LaAgO$_{3}$ (space group Pnma) was studied in r²SCAN, where its heat of formation equals -1.9 eV atom⁻¹.
Within r²SCAN, ScCoAl$_{2}$ (space group Fm$\bar{3}$m) is found to have a volume per atom of 15 Å³/atom.
Within r²SCAN, the (111) surface of rock-salt SnP (space group Fm-3m) is found to have a surface energy of 0.3 J/m^2.
Measurements on ZnIn2Se4 (I-42m) find a band gap of 1.82 eV (film, 293 K, optical absorption). Within r²SCAN+rVV10, defect stannite zinc indium selenide (space group I$\bar{4}$2m) is found to have a calculated band gap E$_{g}$ of 1.3 eV.
CaCdSn$_{2}$O$_{6}$ (space group R3) was studied in HSE, where its heat of formation equals -1.8 eV atom⁻¹.
Within r²SCAN, LuGeF$_{7}$ (space group P2$_{1}$) is found to have a magnetic moment per atom of 0.0 μB/atom.
Within r²SCAN, Hf2BN (space group R-3m) is found to have a volume per atom of 12 Å³/atom.
When MoB2 (phase not stated) is measured, the formation enthalpy is -23 kcal/mol, or -0.332 eV/atom (298 K). Within GGA-PBEsol, β-molybdenum diboride is found to have a heat of formation of -0.5 eV atom⁻¹.
Within r²SCAN, ZrIrSn (space group P-62m) is found to have a magnetic moment per atom of 0.0 μB/atom.
Within r²SCAN, Rb$_{2}$HgF$_{4}$ (space group Fd$\bar{3}$m) is found to have a high-frequency relative permittivity of 2.16, a min ω$_{opt}$(Γ) of 27 cm-1 and a highest Γ-point phonon frequency including LO–TO splitting of 415 cm-1.
Within r²SCANh, K$_{2}$YScO$_{4}$ (space group C2/m) is found to have a calculated smallest valence-to-conduction band separation at the same k-point of 5.22 eV and a ρ of 3.88 g/cm3.
Mg3Co4Si4 (space group I-43m) was studied in GGA-PBEsol, where its magnetic moment per atom equals 0.0 μB/atom.
Pb5Al2Te8 (space group P-3m1) was studied in r²SCAN+rVV10, where its ρ equals 6.85 g/cm3, its energy above the convex hull of competing phases equals 57 meV atom⁻¹ and its cohesive energy per atom equals 3.31 eV atom⁻¹.
MgMn$_{2}$Bi$_{2}$ (space group P$\bar{3}$m1) was studied in r²SCAN+rVV10, where its heat of formation equals 0.0 eV atom⁻¹.
TlCrSn$_{2}$S$_{6}$ (space group P$\bar{3}$1m) was studied in r²SCAN+rVV10, where its largest principal effective mass of holes equals 1.71 mₑ, its splitting between the top two valence bands at the VBM equals 0.31 eV, its smallest splitting between the lowest and next conduction bands near the conduction band minimum equals 0.29 eV and its minimum splitting between the top two valence bands near the VBM equals 0.24 eV.
In experiments on CsInTe2 (C2/c), the volume is 42.56 Å³/atom (293 K, diffraction). CsInTe2 (space group I-4m2) was studied in r²SCAN, where its volume per atom equals 41 Å³/atom.
LuNbN$_{2}$ (space group P6$_{3}$/mmc) was studied in r²SCAN+rVV10, where its ρ equals 10.62 g/cm3, its energy above the convex hull of competing phases equals -49 meV atom⁻¹ and its cohesive energy per atom equals 7.07 eV atom⁻¹.
Within HSE06 with spin-orbit coupling, potassium tetraiodopalladate(II) (space group P4/mmm) is found to have a calculated band gap E$_{g}$ of 1.5 eV.
PbMo$_{2}$O$_{6}$ (space group P4/mmm) was studied in GGA-PBEsol, where its magnetic moment per atom equals 0.0 μB/atom.
Ba$_{2}$Sr$_{2}$Tl (space group I4/mmm) was studied in GGA-PBEsol, where its calculated band gap E$_{g}$ equals 0.0 eV.
Within r²SCAN, PbInBr$_{3}$ (space group R$\bar{3}$) is found to have an electron effective mass m* of 1.21 mₑ.
Within r²SCAN, from the Fermi surface, Zr2PCl2 (space group R-3m) is found to have an average unscreened plasma frequency of 1.75 eV.
Within r²SCAN, LaNi$_{2}$ (space group I4$_{1}$/amd) (remark: the magnetic order is undecided) is found to have a magnetic moment per atom of 0.1 μB/atom.
Within r²SCAN, SrPd (space group Fm$\bar{3}$m) (no spin) is found to have a ρ of 5.51 g/cm3, a cohesive energy per atom of 3.37 eV atom⁻¹ and a Fermi-level density of states of 0.04 per eV per atom.
SbI3 (space group C2/m) was studied in r²SCAN, where its magnetic moment per atom equals 0.0 μB/atom.
CdBe(SCN)$_{4}$ (space group C2) was studied in DD-r²SCANH with spin-orbit coupling, where its offset of the lowest direct gap above the band gap computed with DD-r²SCANH equals 0.10 eV.
BiSbTe3 (space group R3m) was studied in HSE06+D3, where its heat of formation equals -0.2 eV atom⁻¹.
Rb$_{2}$Hg$_{3}$PbBi$_{4}$ (space group P4mm) was studied in r²SCAN, from the optical spectrum, where its intraband plasma frequency equals 2.98 eV.
Experiment gives La (hexagonal, P63/mmc) a superconducting temperature of 4.71 K. Within isotropic Eliashberg theory in PBEsol, lanthanum metal (space group R$\bar{3}$m) is found to have a superconducting T$_{c}$ within the isotropic approximation to Eliashberg theory of 8.1 K.
Na$_{2}$TiMo$_{2}$O$_{9}$ (space group P3c1) was studied in r²SCAN (remark: without LO-TO splitting), where its maximum zone-center phonon frequency (no LO-TO splitting) equals 959 cm-1.
Measurements on PbTeO3 (C2/c) find a volume of 17.46 Å³/atom (295 K, diffraction). Within r²SCAN+rVV10, lead(II) tellurite (space group P2$_{1}$/c) is found to have a volume per atom of 17 Å³/atom.
Pd$_{2}$PtCdTl$_{2}$ (space group Cmmm) was studied in GGA-PBEsol, where its phonon-limited resistivity along the most conductive direction at 300 K equals 5.74 μΩ·cm, its ρ$_{max}$/ρ$_{min}$ over crystal directions equals 4.19 and its resistivity of a square wire of width 8 nm at 300 K equals 13.3 μΩ·cm.